C9H8N4O2S (P-1): theory against experiment

### Volume
| source | value | notes |
|---|---|---|
| r2SCAN+rVV10 | 9.78 Å³/atom | calculated |
| lab | 10.30 Å³/atom | 120 K, diffraction |